Within MACE-MPA-0 (machine-learned potential), HgZnS2 (space group P3m1) is found to have a minimum optical phonon frequency ω_min at the Γ point (imaginary modes negative) of 46.22 1/cm.
KAuSeO6 (space group P312) (at 8 GPa) was studied in PBE, where its minimum optical phonon frequency ω_min at the Γ point (imaginary modes negative) equals 157.5 1/cm, its mean clamped-ion dielectric constant equals 5.228 and its static refractive index n(0) averaged over directions equals 2.287.
Within GFN1-xTB (tight binding), GeSi5 (space group P2/m) is found to have a minimum optical phonon frequency ω_min at the Γ point (imaginary modes negative) of 67.40 1/cm.
Within PBEsol, tetragonal Mg2ZnO3 (space group I4/mmm) (+0.8% biaxial strain in the (001) plane) is found to have a minimum optical phonon frequency ω_min at the Γ point (imaginary modes negative) of 156.6 1/cm, a mean clamped-ion dielectric constant of 3.857, a static refractive index n(0) averaged over directions of 1.964 and a n_e − n_o of -0.036.
Within PBE, B19 TiPd (+4.5% uniaxial strain along [010]) is found to have a minimum optical phonon frequency ω_min at the Γ point (imaginary modes negative) of 78.69 1/cm.
Within MACE-MPA-0 (machine-learned potential), antifluorite Li2Te (space group Fm-3m) is found to have a minimum optical phonon frequency ω_min at the Γ point (imaginary modes negative) of 251.2 1/cm.
anatase TiO2 (space group I41/amd) (-2.25% uniaxial strain along [001], other dimensions held) was studied in PET-OMat-S (machine-learned potential), where its minimum optical phonon frequency ω_min at the Γ point (imaginary modes negative) equals 111.9 1/cm.
Within PET-MAD-S 1.6 (machine-learned potential), trigonal Ge3C (space group P-3m1) is found to have a minimum optical phonon frequency ω_min at the Γ point (imaginary modes negative) of 50.56 1/cm.
Within PBE, ZrO2 (space group P42/nmc) (-1.2% biaxial strain in the (110) plane) is found to have a minimum optical phonon frequency ω_min at the Γ point (imaginary modes negative) of 92.92 1/cm, a mean clamped-ion dielectric constant of 5.516 and a static refractive index n(0) averaged over directions of 2.349. Measurements on ZrO2 (tetragonal, P42/nmc) find a refractive index of 2.05 (film, visible region, approximate). Measurements on unstrained ZrO2 (tetragonal, P42/nmc) find an electronic permittivity of 4.9 (orientation average).
rhombohedral In4Al3P7 (space group R3m) was studied in PET-MAD-S 1.6 (machine-learned potential), where its minimum optical phonon frequency ω_min at the Γ point (imaginary modes negative) equals 34.12 1/cm.
Within PBE, hexagonal WN2 (space group P63/mmc) (-2.4% uniaxial strain along [0001]) is found to have a minimum optical phonon frequency ω_min at the Γ point (imaginary modes negative) of 119.3 1/cm, a mean clamped-ion dielectric constant of 14.18 and a static refractive index n(0) averaged over directions of 3.766.
Within SevenNet-l3i5 (machine-learned potential), hexagonal GdAgPb (space group P63/mmc) is found to have a minimum optical phonon frequency ω_min at the Γ point (imaginary modes negative) of -71.28 1/cm.
Within PBEsol, a two-dimensional (2D) nanosheet of CdI2 is found to have a minimum optical phonon frequency ω_min at the Γ point (imaginary modes negative) of 51.84 1/cm.
cubic SrF2 (space group Fm-3m) was studied in PBE, where its minimum optical phonon frequency ω_min at the Γ point (imaginary modes negative) equals 199.0 1/cm and its mean clamped-ion dielectric constant equals 2.217. Measurements on SrF2 (Fm-3m) find an electronic permittivity of 2.07 (on a single crystal).
tetragonal ordered HgSe0.5Te0.5 (space group P-4m2) was studied in PBEsol, where its minimum optical phonon frequency ω_min at the Γ point (imaginary modes negative) equals 18.44 1/cm.
Within PET-MAD-S 1.6 (machine-learned potential), rhombohedral KNbO3 (space group R3m) is found to have a minimum optical phonon frequency ω_min at the Γ point (imaginary modes negative) of 186.9 1/cm.